Zn2GeSiN4 in P21 was studied in PET-OMat-S (machine-learned potential), where its average volume per atom equals 11.1 Å³/atom. orthorhombic Pb5C3Ge2 in Imm2 was studied in LDA, where its average volume per atom equals 21.3 Å³/atom. Within GGA-PBEsol, rhombohedral Fe2O3 in R-3c (remark: doubtful: the run may have ended in a false, metastable or unconverged electronic or spin state) is found to have an average volume per atom of 8.6 Å³/atom. Experimentally, Fe2O3 (R-3c) has a volume of 10.04 Å³/atom (diffraction). Within PET-OMat-S (machine-learned potential), rhombohedral La2Zn17 in R-3m (+1.5% uniaxial deformation along [1-100]) is found to have an average volume per atom of 17.1 Å³/atom. Measurements on unstrained La2Zn17 (R-3m) find a volume of 16.89 Å³/atom (diffraction). trigonal ordered Al0.5In0.5N in P3m1 was studied in LDA, where its average volume per atom equals 12.6 Å³/atom. Within PET-OMAD-S (machine-learned potential), ZrTi3Si3Ge in Pm (-0.75% biaxial strain in the (010) plane) is found to have an average volume per atom of 15.4 Å³/atom. monoclinic ScB3N4 in C2/m was studied in LDA, where its average volume per atom equals 8.4 Å³/atom. Within GFN1-xTB (tight binding), cubic ordered Si0.25Ge0.75C in P-43m ((111) plane strained biaxially by -3%) is found to have an average volume per atom of 11.5 Å³/atom. Within PET-OMat-S (machine-learned potential), HfFe6Ga6 in Immm (+1.5% biaxial strain in the (001) plane) is found to have an average volume per atom of 14.1 Å³/atom. orthorhombic ordered Sn0.25Ge0.75S0.25Se0.75 in Pmm2 (-0.75% uniaxial deformation along [001]) was studied in PET-OMat-S (machine-learned potential), where its average volume per atom equals 24.1 Å³/atom. orthorhombic Pd12Sn3Sb in Pmm2 was studied in GGA-PBE, where its average volume per atom equals 16.5 Å³/atom. trigonal ordered MoS0.5SeTe0.5 in P3m1 was studied in PBE+D3(BJ), where its average volume per atom equals 20.1 Å³/atom. tetragonal EuBi2O4Cl in P4/mmm was studied in MACE-MPA-0 (machine-learned potential), where its average volume per atom equals 17.8 Å³/atom. Experimentally, EuBi2O4Cl (P4/mmm) has a volume of 16.82 Å³/atom (diffraction). wurtzite BP was studied in r²SCAN, where its average volume per atom equals 11.6 Å³/atom. As measured, BP (F-43m) has a volume of 11.68 Å³/atom (diffraction). rhombohedral BiSbTe3 in R3m (+1.5% uniaxial deformation along [11-20]) was studied in PBE+D3(BJ), where its average volume per atom equals 32.7 Å³/atom. Within PET-OMat-S (machine-learned potential), trigonal Ga5AlP6 in P3m1 is found to have an average volume per atom of 20.9 Å³/atom. Within PET-OMat-S (machine-learned potential), monoclinic Mn4Ir3RhSi4 in Pm (-2.4% uniaxial deformation along [010]) is found to have an average volume per atom of 13.9 Å³/atom. Within PET-OMat-S (machine-learned potential), tetragonal Sr2NiTeO6 in I4/m (remark: not the ground state) is found to have an average volume per atom of 12.8 Å³/atom. Measurements on Sr2NiTeO6 (C2/m) find a volume of 12.33 Å³/atom (diffraction). Within revTPSS, tetragonal SrPbTi2O6 in P4/mmm ((001) plane strained biaxially by -0.75%) is found to have an average volume per atom of 12.1 Å³/atom. Within PET-OMat-S (machine-learned potential), spinel FeCr2S4 in Fd-3m is found to have an average volume per atom of 17.7 Å³/atom. Measurements on it find a volume of 17.83 Å³/atom (diffraction). Within r²SCAN, monoclinic AsB3O6 in C2 (+2% uniaxial deformation along [001]) is found to have an average volume per atom of 10.9 Å³/atom. Within GGA-PBE, tetragonal SrNi2As2 in I4/mmm (at 1.5 GPa) is found to have an average volume per atom of 17.8 Å³/atom. Within r2SCAN+rVV10, hexagonal IrAl3 in P-6m2 is found to have an average volume per atom of 15.0 Å³/atom. Within GGA-PBEsol, tetragonal Sr2ZrNbO6 in P4/mmm is found to have an average volume per atom of 13.5 Å³/atom. Within PBE+D3, monoclinic ordered SnS1.5Se0.5 in Cm is found to have an average volume per atom of 24.2 Å³/atom. half-Heusler MgCuBi in F-43m ((110) plane strained biaxially by +2.25%) was studied in PET-OMAD-S (machine-learned potential), where its average volume per atom equals 21.8 Å³/atom. rhombohedral PbGeAs2 in R3m was studied in rev-vdW-DF2, where its average volume per atom equals 30.8 Å³/atom. Within AM05, tetragonal KNi2Se2 in I4/mmm ((001) plane strained biaxially by +2%) is found to have an average volume per atom of 19.8 Å³/atom. Measurements on unstrained KNi2Se2 (I4/mmm) find a volume of 20.49 Å³/atom (diffraction). RhCo3 in Pmm2 (+3% uniaxial strain along [001]) was studied in GGA-PBE, where its average volume per atom equals 12.0 Å³/atom. AgInAsCl in I212121 (+2% biaxial strain in the (001) plane) was studied in PET-OMat-S (machine-learned potential), where its average volume per atom equals 30.7 Å³/atom. Within SCAN, infinite-layer CaFeO2 in P4/mmm (remark: doubtful) is found to have an average volume per atom of 11.9 Å³/atom. Measurements on it find a volume of 12.69 Å³/atom (diffraction). Within GFN1-xTB (tight binding), monoclinic TlTi5Se8 in C2/m (at 2 GPa) (remark: doubtful: it relaxed to a cell whose proportions differ from the given one's by over 8%) is found to have an average volume per atom of 19.3 Å³/atom. In the lab, TlTi5Se8 (C2/m) at ambient pressure shows a volume of 21.22 Å³/atom (diffraction).